DFT results

Formula, Symmetry, System, Method, Remark, Mean atomic volume [A^3/atom], observed
PuAl2, Fd-3m, -, MACE-MPA-0 (machine-learned potential), not the ground state, 20.0, -
GeC, P3m1, -3% equibiaxial strain in (0001), rev-vdW-DF2, -, 12.1, -
Si5GeN8, Cc, -, DFT-PBEsol, -, 10.8, -
Ag2AlGaS4, I-4, -, PET-MAD-S 1.6+D3(BJ) (machine-learned potential), -, 21.0, -
Zn3SeTe2, C2/c, -, DFT-r2SCAN, -, 22.6, -
BaMg2LaFe, P4/mmm, -1% equibiaxial strain in (001), TM, -, 27.1, -
NaLiZnS2, P3m1, -, DFT-PBEsol, -, 17.9, -
BaAg2GeS3Se, P21, -, PET-OMat-S (machine-learned potential), -, 25.6, -
SrZn2O3, Immm, -, HSEsol, -, 12.0, -
MoTiGaC, P-3m1, -, DFT-r2SCAN, -, 13.4, -
Nb2Co4Al3, P-3m1, -, DFT-r2SCAN, -, 13.4, -
Ti5Co6Cu, Immm, -, r²SCAN+rVV10, -, 12.3, -
LaPS, Pnma, +1.5% axial strain in the [100] direction, DFT-r2SCAN, -, 23.5, -
chalcopyrite CuAlSe2, -, +1.5% equibiaxial strain in (100), DFT-r2SCAN, -, 21.8, unstrained CuAlSe2 (I-42d): volume = 21.54 Å³/atom (diffraction)
InGeP, P63mc, -, DFT-r2SCAN, doubtful, 22.2, -
CoPt2Ni, P4/mmm, -, PET-OMat-S (machine-learned potential), -, 13.4, -
HfZrSiO6, I4mm, -, MACE-MPA-0 (machine-learned potential), -, 10.1, -
In2Al2AsSb3, Fmm2, -, BEEF-vdW, -, 31.8, -
CuIn2AsSe2, I-4m2, -, DFT (LDA), -, 24.6, -
Ge9Si, I-4, -, GFN1-xTB (tight binding), -, 24.1, -
C52H32N6, P-1, pressure: 1 GPa, vdW-DF3-opt1, -, 9.3, "C52H32N6 (P-1) at ambient pressure: volume = 10.63 Å³/atom (295 K, diffraction)"
PdAu2In, P3m1, -1.5% axial strain in the [11-20] direction, DFT-r2SCAN, -, 18.2, -
HfZrCr6N8, Fmmm, -, SevenNet-0 (machine-learned potential), not the ground state, 9.5, -
CH3N3O2Se, P-1, -, DFT (LDA), -, 10.8, -
TaFeGa5, P4/mmm, -1.5% equibiaxial strain in (001), DFT-PBEsol, -, 14.8, -
Ru2CuAl6, C2/m, -, vdW-DF-cx, -, 14.0, -
LiBi2NbSe6, C2/m, -, SevenNet-l3i5 (machine-learned potential), -, 29.8, -
Mn4CoAl5, P4/mmm, -0.5% biaxial strain in the (001) plane, DFT-PBEsol, -, 12.4, -
FeIrN4, P21212, -, PET-OMat-S (machine-learned potential), -, 8.5, -
WSe3, P4/mbm, -, PET-OMAD-S (machine-learned potential), -, 35.0, -
Zn2Gd, Fd-3m, +1% uniaxial strain along [110], PET-OMat-S (machine-learned potential), -, 19.7, -
CaF2-type PtAl2, -, +2% axial strain in the [111] direction, MACE-MPA-0 (machine-learned potential), -, 17.5, unstrained PtAl2 (Fm-3m): volume = 17.20 Å³/atom (diffraction)